{"compound": "NdTiTaO6", "space_group": "Pc, no. 7", "method": "r2SCANh, of the electrons alone, at long wavelengths", "birefringence magnitude": 0.099, "optical index n": 2.113}
{"compound": "NaSbTeO6", "space_group": "P321", "system": "wavelength: 248, thickness: 2000, diameter: 80, bias: 5, gap: HSE06, bands: semilocal, shift: 0.97", "method": "AMSET (on r2SCAN's bands)", "remark": "with an input set by hand", "electron mobility in the photodiode [cm²/(V s)]": 99.2, "μh (photodiode) [cm²/(V s)]": 1.7}
{"compound": "Cs3InSb2", "space_group": "Ibam, no. 72", "method": "r2SCAN+rVV10", "average volume per atom [Å3/atom]": 46.1}
{"compound": "Zn2SnP2Te", "space_group": "I-4m2", "system": "temperature: 300", "method": "r2SCAN+rVV10", "lattice thermal conductivity κL in the c direction at 300 K from the phonon BTE with the r2SCAN functional [W/(m·K)]": 11.17, "increase in lattice thermal conductivity on isotopic purification at 300 K (dispersion-corrected r2SCAN) [%]": 9.3}
{"compound": "yttrium hexaboride", "space_group": "Pm-3m, no. 221", "method": "r2SCAN meta-GGA", "formation energy [eV/atom]": -0.46}
{"compound": "UB12", "space_group": "Fm-3m", "method": "r2SCAN meta-GGA", "bulk modulus B0 [GPa]": 234, "observed": "bulk modulus 249 GPa"}
{"compound": "YGaAlN3", "space_group": "Cc, no. 9", "method": "r2SCAN meta-GGA", "total (electronic + ionic) dielectric constant": 12.8}
{"compound": "CaGa2AlON3", "space_group": "P3m1", "system": "temperature: 300", "method": "r2SCAN meta-GGA", "lattice thermal conductivity κL in the c direction at 300 K from the phonon BTE with the r2SCAN functional [W/(m·K)]": 33.24}
{"compound": "IrOs2Te6", "space_group": "Pnma, no. 62", "method": "r2SCAN meta-GGA", "crystallographic density Dx [g cm⁻³]": 10.40, "energy above the convex hull of competing phases [meV per atom]": 1, "E_coh [eV/atom]": 4.32}
{"compound": "TiNbRu2(021) surface", "space_group": "Cmmm, no. 65", "method": "r2SCAN meta-GGA", "work function Φ [eV]": 3.92}
{"compound": "LaYAl2O6", "space_group": "Pmc21", "method": "HSE06 hybrid DFT", "magnetic moment per atom [μB per atom]": 0.00}
{"compound": "Ca3La2C10(150) surface", "space_group": "Immm, no. 71", "method": "r2SCAN meta-GGA", "surface energy [J m⁻²]": 0.53}
{"compound": "NiVO3", "space_group": "P-1, no. 2", "method": "r2SCAN+U", "largest site-resolved magnetic moment [μ_B]": 1.65, "saturation magnetization [T]": 0.00, "FM stabilisation energy against the most favourable competing order [meV per magnetic atom]": -31}
{"compound": "Pt6SbAsTe2", "space_group": "R3m, no. 160", "system": "spin-orbit: if heavy", "method": "the Boltzmann equation for a metal (on r2SCAN's electron-phonon coupling, with PBEsol's spin-orbit correction)", "phonon-limited electrical resistivity at 300 K (r2SCAN, including any spin-orbit correction) [μΩ-cm]": 23.37, "electrical resistivity due to phonon scattering at 300 K along the least resistive direction [μΩ-cm]": 16.59, "ratio of the resistivity along the least conductive direction to that along the most conductive": 7.71, "r2SCAN electron mean free path at 300 K, including any spin-orbit correction [nm]": 7.9, "electron Drude lifetime τD at T = 300 K from r2SCAN, with spin–orbit correction if any [fs]": 12.2, "300 K resistivity of 8-nm-wide square nanowires from r2SCAN, corrected for spin-orbit interaction where applicable [μΩ-cm]": 28.2}
{"compound": "(SF3)(BF4)", "space_group": "P3m1", "method": "HSE06 hybrid DFT", "calculated Eg [eV]": 7.32}
{"compound": "Na10Cu5Ti4GeO20", "space_group": "C2/m, no. 12", "method": "r2SCAN+U", "average volume per atom [Å3/atom]": 10.6}
{"compound": "SnGe4Se5", "space_group": "R3m, no. 160", "method": "HSE06 hybrid DFT", "calculated Eg [eV]": 0.47}
{"compound": "ThFe4Sb12", "space_group": "Im-3, no. 204", "method": "DD-r2SCANH with spin-orbit coupling", "calculated Eg [eV]": 0.67}
{"compound": "half-Heusler TaIrGe", "method": "r2SCAN+rVV10", "magnetic moment per atom [μB per atom]": 0.00}
{"compound": "ScAsS3", "space_group": "P2_1/m, no. 11", "method": "r2SCAN+rVV10", "crystallographic density Dx [g cm⁻³]": 3.27, "E_coh [eV/atom]": 4.40}
{"compound": "MgSnAsP", "space_group": "I212121", "method": "r2SCAN+rVV10", "maximum directional lattice thermal conductivity at 300 K from the Boltzmann transport equation with r2SCAN [W/(m·K)]": 13.13}
{"compound": "Hf2ZrN4", "space_group": "Cmcm, no. 63", "method": "Boltzmann equation in r2SCAN", "fractional contribution of intermode tunnelling to κph at T = 300 K from the phonon Boltzmann equation in r2SCAN [%]": 3.78, "ratio of maximum to minimum directional lattice thermal conductivity at 300 K from the Boltzmann transport equation with the r2SCAN functional": 2.36, "300 K lattice thermal conductivity (LTC) in the lowest-κ direction from r2SCAN Boltzmann transport calculations [W/(m·K)]": 8.42, "average frequency-normalised phonon linewidth at 300 K (Boltzmann transport, r2SCAN) [%]": 1.67, "BTE-calculated mean phonon thermal conductivity κph at 300 K using the r²SCAN functional [W/(m·K)]": 12.74}
{"compound": "Na3Au5S4", "space_group": "R-3m", "system": "(11-20) surface", "method": "r2SCAN meta-GGA", "remark": "perhaps lowered by a distortion", "surface energy [J m⁻²]": 0.39}
{"compound": "HgIn4Br5", "space_group": "P4/m, no. 83", "method": "r2SCAN+rVV10", "formation energy [eV/atom]": -0.58}